Computed values

Formula, Symmetry, Case, Method, Remark, "Computed smallest direct band-gap energy Eg,dir [eV]", observed
AgSbO3, Fd-3m, -, HSE06+D3, -, 2.28, "band gap 2.3 eV (powder, spectroscopic ellipsometry)"
stibnite Sb₂S₃, "Pnma, No. 62", lattice parameters and atomic positions from r2SCAN+rVV10, an optimally tuned hybrid with spin-orbit coupling, -, 1.89, "smallest direct gap 1.72 eV (single crystal, direct, optical absorption)"
rock-salt AgBr, -, based on the r2SCAN crystal structure, HLE17, -, 3.62, "AgBr (phase not stated): smallest direct gap 4.44 eV (4.2 K, exciton peak plus binding energy, optical absorption)"
BaLa2In2Se7, Pbam, on the r2SCAN+rVV10 structure, HSE06 with spin-orbit coupling, -, 1.47, -
B1 BaTe, -, -, GGA-PBE, -, 2.00, -
chalcopyrite ZnSiP₂, -, -, vdW-DF2, -, 1.71, smallest direct gap 2.96 eV (298 K)
chalcopyrite CdSnP₂, -, -, revPBE+D3, -, 0.57, "band gap 1.23 eV (77 K, direct, A transition, photoluminescence)"
rock-salt CaSe, Fm-3m, on the r2SCAN+rVV10 structure, G₀W₀@r2SCAN, -, 5.10, "smallest direct gap 4.9 eV (NaCl type, single crystal, 2 K, direct gap at X point)"
KAg₂SbS₄, "I4̄2m, No. 121", lattice parameters and atomic positions from r2SCAN+rVV10, HLE17, -, 1.37, -
Sn₂P₂Se₆, "P2₁/c, No. 14", lattice parameters and atomic positions from r2SCAN+rVV10, LAK, it relaxed far from the starting structure, 1.76, band gap 1.73 eV (single crystal)
Ba₂In₂Se₅, "Pbca, No. 61", lattice parameters and atomic positions from r2SCAN+rVV10, HSE06 with spin-orbit coupling, -, 2.27, -
Bi₃O₄Cl, "C2/c, No. 15", -, revTPSS, -, 2.46, -